Computed values

Q: What does PBEsol+D3 give for monoclinic Cd$_5$SSe$_2$Te$_2$ (space group Cm)?
A: The hole conductivity effective mass (directional harmonic mean) is 0.148 mₑ.

Task: estimate the BEEF-vdW result for a (001)-oriented surface of monoclinic Cr$_2$Ta$_2$C$_3$ (space group C2/m) (9.7 Å thin film).
Answer: WF 4.5 eV

Q: What does DFT (LDA) give for trigonal AgInSe$_2$ (space group P3m1)?
A: The density of states within about 0.2 eV of the Fermi energy is 0.200 states/eV per atom.

Task: estimate the DFT-HSE06 result for the neutral point defect Ga$_{Sc}$ in tetragonal Sc$_2$CoNiGa$_{10}$ (space group P4/mmm) (28-atom supercell).
Answer: density of states within about 0.4 eV of the Fermi energy 0.272 states/eV per atom

Task: estimate the DFT-HSE06 result for a (11$\bar{2}$0)-oriented surface of rhombohedral RuCo$_2$PtAl$_4$ (space group R$\bar{3}$m) (6.2 Å thin film) (remark: doubtful: it includes the strain energy of another functional's geometry).
Answer: specific surface energy 2.2 J m⁻²

Task: estimate the DD-RSH-CAM result for the point defect Ge$_{Si}$ in monoclinic Be$_2$Si$_2$P$_3$As (space group C2) (1 in every 16 substituted).
Answer: computed max. energy gap near E$_F$ 1.794 eV and computed electronic gap between occupied and empty levels 1.794 eV

Task: estimate the DFT-r2SCAN result for the point defect Ga$_{Zn}$ in hexagonal SrAu$_3$Zn$_2$ (space group P6/mmm) (1 in every 12 substituted).
Answer: unit cell dimension a 5.866 Å, lattice parameter c 4.061 Å, ⟨d⟩ from the doped site to its 6 NNs 2.650 Å and relative change in volume per atom 0.247 %

Q: What does DFT-r2SCAN give for the neutral point defect Vac$_{Co}$ (next to 12 Co) in cubic MnCo$_7$ (space group Fm$\bar{3}$m) (Co-rich limit, 32-atom supercell) (remark: doubtful)?
A: The defect formation enthalpy ΔH$_f$ is 2.3 eV.

Task: estimate the DFT-r2SCAN result for tetragonal ZrPdIn$_2$ (space group P4/mmm).
Answer: formation enthalpy -0.5 eV per atom

Q: What does DFT-HSE06 give for a (10$\bar{1}$0)-oriented surface of rhombohedral Sc$_4$RhPd$_2$Au (space group R$\bar{3}$m) (6.7 Å thin film)?
A: The density of states within about 0.2 eV of the Fermi energy is 0.542 states/eV per atom.

Q: What does DFT-HSE06 give for orthorhombic AgAlSeS (space group I2$_1$2$_1$2$_1$)?
A: The average distance from Se to its 4 nearest neighbors is 2.526 Å.

Q: What does DFT (LDA) give for a neutral Na vacancy in Na2PdH4 (space group I4/mmm) (28-atom cell)?
A: The net spin magnetisation per cell is 0.998 μB and the largest local spin magnetic moment μ$_{spin}$ is 0.130 μB.

Task: estimate the DFT-HSE06 result for a (001)-oriented surface of tetragonal RhIn$_4$ (space group P4/mmm) (6.0 Å thin film).
Answer: WF 4.2 eV

Task: estimate the DFT-HSE06 result for the point defect Sn$_{Sb}$ in tetragonal Zr$_4$Bi$_2$Sb (space group I$\bar{4}$2d) (1 in every 4 substituted).
Answer: density of states within about 0.4 eV of the Fermi energy 0.540 states/eV per atom

Task: estimate the DFT-PBEsol result for cubic Laves phase EuPt$_2$.
Answer: density of states within about 0.4 eV of the Fermi energy 2.706 states/eV per atom, spin polarization P close to the Fermi level 78.91 % and largest local spin magnetic moment μ$_{spin}$ 6.761 μB
In experiments on it, the ordered moment is 7 μB (single crystal, for Eu, magnetization).

Q: What does r2SCAN+SOC give for the (11-20) surface of SrIrCuZn (space group R3m) (6.4 Å film)?
A: The density of states within about 0.2 eV of the Fermi energy is 0.495 states/eV per atom.